First-principles data

With r²SCAN+rVV10, we obtain for a Ge substitutional on N in rhombohedral Lu2C3N6 [R32, no. 155] (sublattice concentration 1/18) a calculated largest energy gap near the Fermi level of 1.315 eV and a calculated occupied-unoccupied gap of 0.477 eV. Calculations on a Lu substitutional on La in hexagonal La2NiCuGe2 [P-6m2, no. 187] (sublattice concentration 1/8) with DFT (r2SCAN) yield a near-Fermi-level density of states (DOS, window half-width ≈ 0.4 eV) of 0.625 states/eV per atom. With PET-MAD-S 1.6 (machine-learned potential), we obtain for orthorhombic ordered Ta1.5Nb0.5V3Si3 [Amm2, no. 38] an E_f of -0.6 eV atom⁻¹. With DFT (PBEsol), we obtain for the (001) surface of SrNi4P2 [P42/mnm] (5.2 Å film) an E_vac − E_F of 3.5 eV. Calculations on the trigonal EuCd2Sb2 (0001) surface [P-3m1, no. 164] (slab thickness = 14.9 Å) with DFT (PBEsol) yield a mean nearest-neighbour (NN) spacing of 2.891 Å, a geometric slab thickness excluding atomic radii of 12.18 Å and a minimum atomic pair distance r_min of 2.748 Å. With DFT (r2SCAN), we obtain for a (111)-oriented slab of Mn3Sb (roughly 9 angstroms thick) (remark: doubtful) an E_vac − E_F of 4.1 eV. With DFT (PBEsol), we obtain for tetragonal RhPtNiAl3 [P4mm, no. 99] an E_f of -0.9 eV atom⁻¹. Calculations on the (001) surface of La3Pt2Cu4 [C2/m] (8.0 Å film) with WC yield an E_vac − E_F of 3.0 eV. With PBEsol+DMFT, we obtain for the neutral Ir vacancy (next to 8 Ir and 4 Pt) in tetragonal FeIr6Pt [P4/mmm, no. 123] (supercell of 32 atoms) a largest long-lived d-shell local moment in the paramagnetic state of 1.416 Bohr magnetons and a largest instantaneous d-shell magnetic moment of 2.262 Bohr magnetons. Calculations on a Fe substitutional on Co in tetragonal Co4PdSe8 [I-4m2, no. 119] (sublattice concentration 1/8) with DFT (r2SCAN) yield a unit cell dimension a of 7.062 Å, a c of 10.01 Å, a mean distance between the dopant and its 6 nearest neighbours of 2.455 Å and a relative change in mean atomic volume of 0.683 %. Calculations on orthorhombic ordered In0.5Ga0.5S0.5Se0.5 [Pmn21, no. 31] with DFT (r2SCAN) (remark: doubtful: it relaxed to a cell whose proportions differ from the given one's by over 8%) yield an effective mass of electrons of 0.42 m₀. Calculations on an In substitutional on Ta in hexagonal Ba4Ta2O9 [P63/m, no. 176] (sublattice concentration 1/4) with BEEF-vdW yield a total spin magnetic moment of the cell of 2 Bohr magnetons and a maximum atom-resolved spin moment of 0.423 Bohr magnetons. Calculations on orthorhombic LaCrS3 [Pnma, no. 62] with PBEsol+DMFT yield a largest long-lived d-shell local moment in the paramagnetic state of 3.118 Bohr magnetons and a largest instantaneous d-shell magnetic moment of 3.330 Bohr magnetons. Calculations on Y substituting for La in LaCuO3 [R-3c] (1 in 8) with DFT (r2SCAN) yield a near-Fermi-level density of states (DOS, window half-width ≈ 0.4 eV) of 0.245 states/eV per atom. With hybrid DFT (HSE06), we obtain for tetragonal Ti4CrPd3 [P4/mmm, no. 123] a calculated energy gap of 0.0 eV. Calculations on RbNbS3 [Cmc21] with hybrid DFT (HSE06) yield a calculated energy gap of 0.2 eV. With TM, we obtain for a 2D sheet of orthorhombic TaSe2 [Cmce, no. 64] (2-layer stack) a near-Fermi-level density of states (DOS, window half-width ≈ 0.2 eV) of 0.828 states/eV per atom. Calculations on the tetragonal ordered Cd0.2Hg0.8S0.4Se0.6 (100) surface [I-4m2, no. 119] (slab thickness = 8.5 Å) with DFT (PBEsol) yield a specific surface energy of 0.2 J m⁻². Calculations on the monoclinic Ti4Mo3 (100) surface [C2/m, no. 12] (slab thickness = 9.5 Å) with DFT (r2SCAN) yield a calculated energy gap of 0.0 eV. With GAM, we obtain for a K substitutional on Sr in monoclinic LiSr2RuO6 [P21/c, no. 14] (sublattice concentration 1/8) a near-Fermi-level density of states (DOS, window half-width ≈ 0.4 eV) of 0.441 states/eV per atom, a degree of spin polarisation around E_F of 29.07 %, a total spin magnetic moment of the cell of 2.247 Bohr magnetons and a maximum atom-resolved spin moment of 0.409 Bohr magnetons. Calculations on neutral antisite Pt on the Cu sublattice in monoclinic NbPt5Cu2 [C2/m, no. 12] (32 atoms per supercell, pure elements as reference) with DFT (PBEsol) (remark: doubtful: it relaxed to a cell whose proportions differ from the given one's by over 8%) yield a defect formation energy of 0.5 eV. Calculations on neutral antisite Ca on the Se sublattice (next to 3 Ca and 3 La) in rhombohedral Ca3La5Se8 [R-3m, no. 166] (32 atoms per supercell, pure elements as reference) with DFT (PBEsol) yield a defect formation energy of 6.5 eV. With DFT (r2SCAN), we obtain for hexagonal HfFe6Ge4Si2 [P6/mmm, no. 191] (remark: doubtful: this method may have relaxed the cell to another structure than the given one) a near-Fermi-level density of states (DOS, window half-width ≈ 0.4 eV) of 0.461 states/eV per atom and a maximum atom-resolved spin moment of 2.356 Bohr magnetons. With hybrid DFT (HSE06), we obtain for a Te substitutional on As in NiAs-type AlAs (sublattice concentration 1/18) (remark: doubtful) a near-Fermi-level density of states (DOS, window half-width ≈ 0.4 eV) of 0.090 states/eV per atom. With hybrid DFT (HSE06), we obtain for a Cd substitutional on In in orthorhombic In2GaBSb4 [Pmm2, no. 25] (sublattice concentration 1/8) a near-Fermi-level density of states (DOS, window half-width ≈ 0.4 eV) of 0.166 states/eV per atom. With DFT (r2SCAN), we obtain for a Ru substitutional on Fe in cubic FeAl [Pm-3m, no. 221] (sublattice concentration 1/16) (remark: doubtful) a unit cell dimension a of 2.923 Å and a relative change in mean atomic volume of 7.749 %. With hybrid DFT (HSE06), we obtain for tetragonal AgTlI2 [I4/mcm, no. 140] a calculated largest energy gap near the Fermi level of 2.246 eV and a calculated occupied-unoccupied gap of 2.246 eV. With DFT (r2SCAN), we obtain for Pd substituting for Ca in K2NiF4-type Ca2SiO4 [I4/mmm] (1 in 10) a total spin magnetic moment of the cell of 1.999 Bohr magnetons and a maximum atom-resolved spin moment of 1.324 Bohr magnetons. With OFR2, we obtain for Cs3HSe2O8 phase III a mean atomic volume of 19 Å^3/atom. When Cs3HSe2O8 (P21/m) is measured, the volume is 18.88 Å³/atom (diffraction). With DFT (PBEsol), we obtain for a neutral native O interstitial in cubic BaSrCoWO6 [F-43m, no. 216] (supercell of 40 atoms) (remark: not the ground state) a near-Fermi-level density of states (DOS, window half-width ≈ 0.4 eV) of 0.327 states/eV per atom, a degree of spin polarisation around E_F of -89.06 %, a total spin magnetic moment of the cell of 12 Bohr magnetons and a maximum atom-resolved spin moment of 2.598 Bohr magnetons. With OFR2, we obtain for the monoclinic Pd4Au2Cu5 (100) surface [C2/m, no. 12] (slab thickness = 19.2 Å) (remark: doubtful: it includes the strain energy of another functional's geometry) a specific surface energy of 1.7 J m⁻². Calculations on orthorhombic V3Pd6Cu2Ag [Cmmm, no. 65] with DFT-LDA (remark: doubtful: it includes the strain energy of another functional's geometry) yield a mixing energy relative to VPd2Ag and VPd2Cu in the P4/mmm structure of 14.84 meV/atom.